{"formula": "rhombohedral In₃Ga₂P₄As", "sg": "R3m", "xc": "LDA", "calculated band gap [eV]": 0.21}
{"formula": "Ga2CO", "sg": "P3m1", "case": "(11-20) surface, 8.3 Å film", "xc": "PBE+D3", "calculated band gap [eV]": 0.00}
{"formula": "monoclinic SnSi₃O₈", "sg": "C2/m", "xc": "GW (G0W0 from PBE)", "calculated band gap [eV]": 5.43}
{"formula": "orthorhombic TaNbAsP (010)", "sg": "Imm2", "case": "film 6.9 angstroms in thickness", "xc": "rev-vdW-DF2", "calculated band gap [eV]": 0.00}
{"formula": "Mo3WTe8", "case": "sheet", "xc": "PBEsol", "calculated band gap [eV]": 0.00}
{"formula": "CsPbBrCl₂ perovskite", "sg": "P4/mmm", "xc": "HSE06@PBE", "calculated band gap [eV]": 2.17, "experiment": "CsPbBrCl2 (alloy, Pnma): band gap = 2.88 eV"}
{"formula": "rhombohedral CdHgSSe", "sg": "R3m", "xc": "HSE06", "calculated band gap [eV]": 0.75}
{"formula": "chalcostibite CuSbS₂", "xc": "PBEsol", "calculated band gap [eV]": 0.61, "experiment": "optical gap = 1.4 eV (taken as an indirect edge, at an unstated temperature, by diffuse reflectance, on a powder)"}
{"formula": "tetragonal MgSn₂PbO₄", "sg": "I4mm", "xc": "GW (G0W0 from PBE)", "calculated band gap [eV]": 2.24}
{"formula": "AuSn2", "sg": "Pbca", "case": "(100) surface, 3.5 Å film", "xc": "PBE", "calculated band gap [eV]": 0.00, "experiment": "bulk AuSn2 (Pbca): band gap = 0 eV (a metal, no gap)"}
{"formula": "tetragonal BaSrTi₂O₆", "sg": "I4mm", "xc": "HSE06", "calculated band gap [eV]": 3.29, "experiment": "Ba0.5Sr0.5TiO3 (alloy, Pm-3m): optical gap = 3.05 eV (film, spin-coated at 5500 rpm on Si, annealed at 850 C, Tauc plot from reflectance)"}
{"formula": "W₂MoSi₆", "case": "slab model of the (001) surface, ~10 Å thick ({100} of the parent tetragonal lattice), outermost W replaced by Ta", "xc": "PBE", "calculated band gap [eV]": 0.00}
{"formula": "trigonal Rb₂PtC₂ (112̄0)", "sg": "P3̄m1", "case": "film 5.5 angstroms in thickness", "xc": "PBEsol", "calculated band gap [eV]": 0.64}
{"formula": "monoclinic OsSbS", "sg": "P2₁/c", "xc": "TPSS", "calculated band gap [eV]": 1.20, "experiment": "band gap = 1.2 eV (thermal gap, from data above 700 K, resistivity vs temperature)"}
{"formula": "WZ InP (101̄0)", "case": "film 10.9 angstroms in thickness", "xc": "PBE+D3(BJ)", "calculated band gap [eV]": 1.03, "experiment": "InP (P63mc): band gap = 1.42 eV (nanostructure, 300 K, photoluminescence)"}
{"formula": "monoclinic PbZnS₂ (010)", "sg": "Cm", "case": "film 7.5 angstroms in thickness", "xc": "LDA", "remark": "doubtful: the cells may differ in a second way, such as a distortion that only some of them made, so their differences needn't come from the stated change", "calculated band gap [eV]": 1.93}
{"formula": "monoclinic Te₂GeO₆ (010)", "sg": "P2₁/c", "case": "film 10.3 angstroms in thickness", "xc": "PBEsol", "calculated band gap [eV]": 2.57}
{"formula": "rhombohedral Zn₂PBr", "sg": "R3m", "xc": "HSEsol", "calculated band gap [eV]": 0.68}
{"formula": "zinc-blende SiGe", "sg": "F-43m", "case": "(110) surface, 7.9 Å film, hydrogen-capped", "xc": "PBE", "calculated band gap [eV]": 1.27, "experiment": "Si0.5Ge0.5 (alloy, amorphous): optical gap = 1.43 eV (film, hydrogenated a-Si,Ge:H, about 50 at.% Ge, magnetron sputtered, Tauc plot)"}
{"formula": "tolbachite (CuCl2)", "sg": "C2/m", "xc": "r²SCAN+D3(BJ)", "calculated band gap [eV]": 0.66}
{"formula": "zinc-blende CdS (110)", "sg": "F4̄3m", "case": "film 10.3 angstroms in thickness", "xc": "HSE06", "calculated band gap [eV]": 2.63, "experiment": "bulk CdS (zincblende, F-43m): band gap = 2.4 eV (300 K, direct)"}
{"formula": "cubic OsRhAl₂ (110)", "sg": "Fm3̄m", "case": "film 16.9 angstroms in thickness", "xc": "PBE", "calculated band gap [eV]": 0.00}
{"formula": "rhombohedral Li₂TaNbO₆", "sg": "R3̄", "xc": "HSE06@PBE", "remark": "doubtful: the cell's symmetry or starting geometry may have kept it from a lower structure", "calculated band gap [eV]": 4.73}
{"formula": "monoclinic ZrSnS₄", "sg": "P2/m", "case": "two-dimensional structure, 1L", "xc": "HSE03", "calculated band gap [eV]": 0.88}